Computed values

trigonal As4GaIn3 in P3m1, (11-20) surface, thickness t = 6.3 Å by PBEsol => calculated band-gap energy 0.9 eV [expt.: bulk As4GaIn3 (alloy, F-43m): band gap 0.57 eV (13 K, photoluminescence)]
trigonal Mg8NbO18Ta3 in P3 by HSE06 => calculated band-gap energy 5.7 eV
Ni2Sb2Y, thin (100)-oriented layer, ~9 Å thick, indexed on the ordered crystal's axes, outermost Ni replaced by Pd by PBEsol => calculated band-gap energy 0.0 eV
cubic AlAu2Ti in Fm-3m, (110) surface, thickness t = 9.0 Å by HSE06 => calculated band-gap energy 0.0 eV
Sc6AlN7 in C2/m, (100) surface, 9.8 Å film by r²SCAN+D3(BJ) => calculated band-gap energy 1.0 eV
tetragonal MoRu3V2 in P4/mmm by HSE06 => calculated band-gap energy 0.0 eV
stannite CZGeSe by vdW-DF3-opt2 => calculated band-gap energy 0.0 eV [expt.: Cu2ZnGeSe4 (tetragonal): band gap 1.63 eV]
cubic GeIrLa in P2_13 by vdW-DF2 => calculated band-gap energy 0.0 eV [expt.: GeIrLa (tI12 (LaPtSi), I41md): band gap 0 eV (a metal, no gap)]
tetragonal As2Ni2U in P4/nmm, (100) surface, thickness t = 8.3 Å by HSE06 => calculated band-gap energy 0.0 eV
trigonal AsHgP in P3m1 by HISS => calculated band-gap energy 0.0 eV
tetragonal Pb2MoO5 (lead oxymolybdate) in I4mm by HSE06 => calculated band-gap energy 3.3 eV [expt.: Pb2MoO5 (C2/m): band gap 4.25 eV (single crystal, optical absorption edge)]
tetragonal Co2FeNi2Pt3 in P4mm by PBEsol+DMFT => calculated band-gap energy 0.0 eV
trigonal Cu4Pd7Ti in P-3m1, (10-10) surface, thickness t = 3.7 Å by HSE06 => calculated band-gap energy 0.0 eV
monoclinic Si4Y3Zn2 in C2/m, (110) surface, thickness t = 11.3 Å by HSE06 => calculated band-gap energy 0.0 eV
Cu4Al in I4/m, (110) surface, 12.2 Å film by HSE06 => calculated band-gap energy 0.0 eV
Sn3O4 in Pbam by GW (G0W0 from r²SCAN) => calculated band-gap energy 1.8 eV [expt.: Sn3O4 (phase not stated): band gap 2.9 eV (approximate value)]
LaAgAl4Ge2 in R-3m, (10-10) surface, 6.1 Å film by HSE06 => calculated band-gap energy 0.0 eV
Y2Ge5 in Pmmn, (100) surface, 5.8 Å film by HSE06 => calculated band-gap energy 0.0 eV
hexagonal GeHf3Si2Zr3 in P-62m by PBEsol => calculated band-gap energy 0.0 eV
monoclinic AsGa4InSb4 in Cm by HISS => calculated band-gap energy 0.8 eV
triclinic Cu2Fe2Ni2Pd in P-1 by PBEsol => calculated band-gap energy 0.0 eV
tetragonal GeLi2RaSe4 in I-42m by HSE06 => calculated band-gap energy 2.5 eV
triclinic AuI7Pb2 in P-1 by HISS => calculated band-gap energy 1.8 eV
tetragonal CaCdMg2Se2Te2 in I4/mmm by rMS-RPBEl => calculated band-gap energy 0.8 eV